DFT results

Pb₂AuI₇ [P-1, #2] was studied in DFT (PBEsol), where its theoretical energy gap equals 0.9 eV.
SrCuSF [P4/nmm, #129] was studied in HSE06 hybrid DFT, where its mean atomic volume equals 17 A^3/atom. In experiments on it, the volume is 16.94 Å³/atom (diffraction).